Simulation summary

Within HSEsol, Ti2SnBaO6 in P4/mmm is found to have a calculated lowest direct bandgap of 2.526 eV.

Within EAM (force field), WMoAl10 in P312 is found to have an incompressibility of 69 GPa.

alpha-cristobalite silica in P41212 was studied in DFT (LDA), where its average electronic part of the relative permittivity equals 2.271, its mean long-wavelength refractive index equals 1.507 and its linear birefringence (e-ray index minus o-ray index) equals -0.004. As measured, SiO2 (P41212) has an electronic permittivity of 2.2 (along c), a refractive index of 1.48 (α-cristobalite, at 589 nm, single value listed) and a size of the birefringence of 0.003 (α-cristobalite, single crystal, average value for the natural mineral).

Mo4STe7 in P3m1 was studied in rev-vdW-DF2, where its a-axis lattice constant equals 3.486 angstrom, its unit-cell parameter c equals 27.70 angstrom, its density equals 7.458 g/cc, its mean nearest-neighbour distance equals 2.682 angstrom, its minimum first-shell distance around Te equals 2.721 angstrom and its d_max from Te to its first coordination shell equals 2.740 angstrom.